DFT results

Compound, Space group, System, Functional, Remark, Result, measured
scheelite-type CaWO4, -, "(001) slab, 8.6-Å-thick slab", GGA-PBE, -, theoretical minimum direct energy gap 3.950 eV, -
pyrochlore Y2Ru2O7, -, -, PW91, -, electronic density of states near the Fermi level (within about 0.4 eV) 0.646 states/eV per atom; near-EF spin polarization -17.43 %; largest local magnetic moment (spin contribution) 0.310 Bohr magnetons, "ordered moment 1.36 μB (cubic pyrochlore, for Ru, neutron powder diffraction)"
Pb2HfTiO6, "Amm2, #38", "neutral vacant lead site, 30-atom host supercell, chemical potentials taken from the elemental phases", GGA-PBEsol, -, E_f 4.53 eV, -
ZnSiN2, "R3m, #160", -, PET-MAD-S 1.6 (machine-learned potential), -, lowest zone-center optical phonon frequency (negative if imaginary) 181.5 cm⁻¹, -
TiVTe4, P2/m, "sheet, 1 layer", HSE06 hybrid DFT, -, magnetic moment per atom 0.28 μB/atom, -
Ti2CN, "Amm2, #38", "neutral vacant carbon site (site 2 of 3), 24-atom host supercell, chemical potentials taken from the elemental phases", GGA-PBEsol, -, E_f 0.78 eV, -
ZrNbZn2, "Amm2, #38", "(010) slab, 4.7-Å-thick slab", optB88-vdW, -, E_vac − EF 3.19 eV, -
2H-ZnS, -, "(10-10) slab, 10.0-Å-thick slab", DFT-LDA, -, EA 4.22 eV, ZnS (phase not stated): electron affinity 3.9 eV (300 K)
hexagonal Na3Sb, "P6_3/mmc, #194", "substitutional calcium impurity at the sodium site (11-fold site), substituted fraction x = 1/18", LAK, doubtful: it includes the strain energy of another functional's geometry, substitution energy E_sub 0.54 eV, -
MgCdS2, "P3m1, #156", "(11-20) slab, 6.1-Å-thick slab", GGA-PBEsol, -, ionization potential (IP) 6.21 eV, -
W3Ge2Si4, "C2/m, #12", "(010) slab, 4.6-Å-thick slab", SCAN, -, electronic density of states near the Fermi level (within about 0.2 eV) 0.529 states/eV per atom, -
Hf3SSe5, "P3m1, #156", "neutral vacant selenium site (site 4 of 5), calculated in a cell of 36 atoms", PBE+D3(BJ), "doubtful: the moment doesn't fit the electron count, so bands are partly filled on this k-mesh", cell spin magnetic moment 1.738 Bohr magnetons; largest local magnetic moment (spin contribution) 0.161 Bohr magnetons, -
CsMn2P2, I4/mmm, "neutral Cs vacancy, 25-atom cell, from the pure elements", r2SCAN meta-GGA, doubtful: it includes the strain energy of another functional's geometry, E_f 1.37 eV, -
WTeCrMoO12, P4, -, GGA-PBEsol, doubtful: the cell and its end members may not have kept one structure, ΔE_mix vs. P4 WTeMo2O12 and P4 WTeCr2O12 24.77 meV atom⁻¹, -
Al5P3As2, R3m, "neutral Al vacancy (site 3 of 5), 30-atom cell", GGA-PBEsol, -, average outward relaxation of the first-neighbor shell around the defect -0.237 Å; largest displacement magnitude among host-lattice atoms 0.307 Å, -
PbAs2O6, "P-31m, #162", "substitutional titanium impurity at the arsenic site, substituted fraction x = 1/6", mBJ, -, theoretical largest spacing between adjacent energy levels near the Fermi level 3.047 eV; theoretical E_LUMO − E_HOMO 0.000 eV, -